Computed values

[SCAN] HfSn3O8 (hafnium tin oxide) [P-4m2]: calculated Eg^dir = 1.703 eV
[PBE] NdNiB2 (neodymium nickel boride) [Pnma]: E_f = -0.3 eV atom⁻¹
[PBEsol] Ba2ZrTiO6 (barium zirconium titanium oxide) [I4/mmm], using the Sr2ZrTiO6 cell parameters (remark: without LO-TO splitting): highest-frequency Γ mode without LO–TO splitting = 854 cm-1
[LDA] Au3Cu3In2 [Amm2]: DOS near EF (about ±0.2 eV) = 0.332 states/eV per atom
[LDA] SnMgO2 (tin magnesium oxide) [P4mm]: calculated Eg^dir = 1.989 eV
[rev-vdW-DF2] Mn2PBr [R3m], under an applied pressure of 3 GPa: mean atomic volume = 18 Å3/atom
[AM05] Pt2CoNiSi4 (platinum cobalt nickel silicide) [Pm] (remark: doubtful: it includes the strain energy of another functional's geometry): E_f = -0.7 eV atom⁻¹
[PBEsol] beta-NaFeO2-type MgSiN2, +3% biaxial strain parallel to (010) (remark: doubtful): ΔE vs. the undeformed cell = 16.89 meV per atom
[optB86b-vdW] fcc Ni: total magnetic moment per atom = 0.6 Bohr magnetons per atom; vs experimental value: saturation moment per atom 0.606 μB (extrapolated to 0 K)
[HSE06] KLaHf2Se6 (potassium lanthanum hafnium selenide) [P4/mmm] (remark: doubtful: the step to a band edge, which was taken from another method's bands, may not hold here): calculated Eg^dir = 1.120 eV
[PBE0] Ga3InSe2S2 [P3m1]: calculated band-gap energy = 2.5 eV
[RPBE] VSSe, sheet (remark: doubtful): DOS near EF (about ±0.2 eV) = 0.443 states/eV per atom, maximum local spin moment = 0.782 μB
[LDA] RuWO5 [Amm2], -1.5% biaxial strain in the (100) plane: N(EF) = 0.262 states/eV per atom
[HSE06] MgSnN2 (magnesium tin nitride) [R3m], under an applied pressure of 10 GPa: calculated Eg^dir = 0.914 eV; vs experimental value: MgSnN2 (alloy, Fm-3m) at ambient pressure: band gap 2.3 eV
[EAM (force field)] Ta4NiAl11 [C222], +2% biaxial strain in the (001) plane (remark: doubtful: it relaxed to a cell whose proportions differ from the given one's by over 8%): ΔE vs. the undeformed cell = 7.120 meV per atom, mean biaxial stress (tension positive) = 3.193 GPa
[PBEsol] Li5BiO [F-43m], at 8 GPa: calculated band-gap energy = 0.8 eV
[PBE] Ba2TiNbO6 (barium titanium niobium oxide) [P4/mmm], -1% biaxial strain parallel to (001): calculated band-gap energy = 0.0 eV
[LDA (VWN)] D0a Ni3Nb, +2.4% biaxial strain parallel to (010), zero out-of-plane strain: calculated band-gap energy = 0.0 eV
[HSE06@PBE] CaCd2ZnO4 [Pm], Pm order with 46% unlike pairs: calculated band-gap energy = 2.0 eV
[PBE+D3(BJ)] SnSSe [P2/m], +2% uniaxial strain along [001] (remark: without LO-TO splitting): highest-frequency Γ mode without LO–TO splitting = 298 cm-1
[Stillinger-Weber (force field)] Zn2SSe [P3m1], uniaxial strain ∥ [0001]: -0.5%: ΔE vs. the undeformed cell = 0.145 meV per atom, σ (uniaxial, tension positive) = -0.452 GPa
[PBE] ZrSSe, 2D sheet: average in-plane Young's modulus Y2D = 66.23 N/m
[PBEsol] HfGeSi2O8 [I-4m2]: mean atomic volume = 10 Å3/atom
[PBE+D3(BJ)] AlBNAs [P-6m2] (remark: without LO-TO splitting): highest-frequency Γ mode without LO–TO splitting = 949 cm-1